* Hg4SSeTe2 (P-42m): PET-OMAD-S (machine-learned potential) atomic volume 31 Å^3/atom
* Na$_2$ScGaS$_4$ (I$\bar{4}$, no. 82): MS-PBEl atomic volume 26 Å^3/atom
* In (I4/mmm): DFT-PBEsol atomic volume 26 Å^3/atom [observed: volume = 26.14 Å³/atom (diffraction)]
* AgZnAsO$_4$ (I$\bar{4}$, no. 82): r2SCAN+D3(BJ)-ATM atomic volume 14 Å^3/atom